KCuVO3 (C2/c) / DFT (r2SCAN) / largest spin moment on one atom 1.030 μB
double perovskite strontium copper tungstate, uniaxial [100] strain of +3%, laterally clamped / DFT (PBE) / largest spin moment on one atom 0.604 μB / energy relative to the unstrained cell 7.079 meV/atom / uniaxial stress, positive in tension 6.048 GPa [measured: unstrained Sr2CuWO6 (I4/m): ordered moment 0.57 μB (for Cu, 3 K, high-flux neutron powder diffraction)]
CoVS2Br2, sheet, +0.75% biaxial strain in its plane / RPBE / largest spin moment on one atom 1.661 μB
orthorhombic Rb2CuVO4 (Cmc2_1, no. 36) / PBE+U / largest spin moment on one atom 0.000 μB